La2Si2O7 (lanthanum disilicate) (C2/m); HSE06; calculated energy gap: 6.19 eV
RaMg2S3 (Immm), (010) surface, 7.8 Å film; HISS; calculated energy gap: 3.23 eV
NbMoO5 (P4/nmm); r2SCAN; calculated energy gap: 0.00 eV
LaCoN3 (P-1); HISS+SOC; calculated energy gap: 1.86 eV
LiVF6 (010) (C2/m), 10.8 Å thick; HSE06; calculated energy gap: 4.62 eV
Ti2VSi6 (001) (C222), 6.5 Å thick; HSE06; calculated energy gap: 0.00 eV
FePd2Ni5 (C2/m); PBEsol+DMFT; calculated energy gap: 0.00 eV
ZrTaW2C4 (P2_1/m); HSE12s; calculated energy gap: 0.00 eV
Lu2MoO6 (101) (I-42m), 3.9 Å thick; HSE06; calculated energy gap: 5.06 eV
Sc3Au2Cu (101) (P4/mmm), 6.3 Å thick; HSE06; calculated energy gap: 0.00 eV
CaNi2 (P6_3/mmc); HSE06; calculated energy gap: 0.00 eV; vs lab value: CaNi2 (Fd-3m): band gap = 0 eV (a metal, no gap)
Nb6Cu7 (R-3m), (10-11) surface, 12.6 Å film; HISS; calculated energy gap: 0.00 eV
AgAlSe2 (silver aluminum selenide) (P3m1), (11-20) facet, 7.4 Å thick; HSEsol (remark: doubtful: the cells may differ in a second way, such as a distortion that only some of them made, so their differences needn't come from the stated change); calculated energy gap: 3.03 eV; vs lab value: bulk AgAlSe2 (I-42d): band gap = 2.55 eV
tetragonal rutile vanadium dioxide (101), 9.5 Å thick; HSE03 (remark: doubtful); calculated energy gap: 0.54 eV; vs lab value: bulk VO2 (monoclinic): band gap = 0.6 eV (semiconducting phase, approximate value)
TiV5 (100) (Cmmm), 6.5 Å thick; HSE03; calculated energy gap: 0.00 eV
BaPdAg2In4 (10-10) (R-3m), 5.4 Å thick; HSEsol; calculated energy gap: 0.00 eV